First-principles data

[rev-vdW-DF2] trigonal In₂Mg₂Se₃Te₂ (P-3m1, trigonal): mean atomic volume = 28.6 Å3/atom
[HSE06] orthorhombic BiIn₃Cu₂ (Fmm2, orthorhombic): mean atomic volume = 21.2 Å3/atom
[r2SCAN] rhombohedral RhSrBaGe (R3m, rhombohedral), (0001)-plane biaxial strain: -2%: mean atomic volume = 34.0 Å3/atom
[PBEsol] Rh2Ga2Sn (P-3m1): mean atomic volume = 16.8 Å3/atom
[r2SCAN] rock salt HgSe, I4/mmm before relaxation: mean atomic volume = 23.6 Å3/atom; vs measured: HgSe (F-43m): volume = 28.07 Å³/atom (diffraction)
[LDA] hexagonal V₂MgB₆ (P6/mmm, hexagonal): mean atomic volume = 7.9 Å3/atom
[PBEsol] tetragonal SnCo₂Sc (P4/mmm, tetragonal), P4/mmm site ordering, fraction of unlike pairs = 67%: mean atomic volume = 14.4 Å3/atom; vs measured: SnCo2Sc (Fm-3m): volume = 14.81 Å³/atom (diffraction)
[PBEsol] RuRh2In3 (I4/mmm), +2.25% biaxial strain in the (001) plane: mean atomic volume = 16.5 Å3/atom
[SevenNet-0 (machine-learned potential)] trigonal In₂CuAg₂Co (P3m1, trigonal): mean atomic volume = 17.1 Å3/atom
[PBEsol] monoclinic Pb₃Sn₃S₂Te₄ (Pm, monoclinic): mean atomic volume = 29.7 Å3/atom
[r2SCAN] triclinic Ti₃Zr₃N (P1, triclinic): mean atomic volume = 18.1 Å3/atom
[EAM (force field)] L12 Co₃Ta, uniaxial [111] strain of +3%: mean atomic volume = 12.5 Å3/atom; vs measured: unstrained Co3Ta (Pm-3m): volume = 12.36 Å³/atom (diffraction)